First-principles data

Q: What does PBEsol give for RbAgO [No. 139] (-0.5% biaxial strain in the (100) plane)?
A: The volume is 24 Å3/atom.
Measurements on unstrained RbAgO (I4/mmm) find a volume of 23.74 Å³/atom (diffraction).

Q: What does PBEsol give for In$_{2}$GaYN$_{4}$ [No. 156]?
A: The hole effective mass m$_{h}$* harmonically averaged over directions is 0.337 m₀.